## C30H12S4 (space group No. 2)
rVV10 results
V/N: 11.3 Å^3/atom

## Nb3WAl2C2 (space group P3m1)
r²SCAN results
V/N: 14.2 Å^3/atom

## La3TiO4Cl5 (space group No. 62), -2% (100) biaxial strain
PBEsol results
V/N: 18.4 Å^3/atom

## CdBe4S3Te2 (space group No. 44)
PET-OMAD-S (machine-learned potential) results
V/N: 19.0 Å^3/atom

## LaCoPtSi2 (space group No. 129), alternating spin-up and spin-down (100) planes
LDA results
remark: doubtful
V/N: 16.4 Å^3/atom

## Pb2CGe (space group R3m), -0.75% uniaxial strain along [0001]
r²SCAN results
V/N: 25.1 Å^3/atom

## Ca3WO6 (space group P21/c), +1% biaxial strain in the (100) plane
HSE06 results
V/N: 13.1 Å^3/atom
lab value: unstrained Ca3WO6 (P21/c): volume = 12.91 Å³/atom (diffraction)

## InSb (space group No. 53), +1.5% strain applied along the [001] axis
PBEsol results
V/N: 27.5 Å^3/atom
lab value: unstrained InSb (F-43m): volume = 33.85 Å³/atom (diffraction)

## SnPt2SSe5 (space group P3m1), -1.2% biaxial strain in the (0001) plane
HSE06+D3 results
V/N: 22.2 Å^3/atom

## Al2Ni (space group Pnma)
PBEsol results
V/N: 13.2 Å^3/atom

## Ta3V3In2 (space group No. 107)
PBEsol results
V/N: 16.8 Å^3/atom

## Ca2Pt2In (space group No. 71)
r²SCAN results
V/N: 22.5 Å^3/atom

## Nb4VRh5 (space group P4/mmm)
PBEsol results
V/N: 14.9 Å^3/atom

## La10Ag8LiZn (space group No. 139)
SevenNet-0 (machine-learned potential) results
V/N: 28.1 Å^3/atom

## Kr (space group No. 194)
HSE06+D3 results
V/N: 55.6 Å^3/atom

## Rh4Ni (space group No. 166)
PET-OMat-S (machine-learned potential) results
V/N: 13.5 Å^3/atom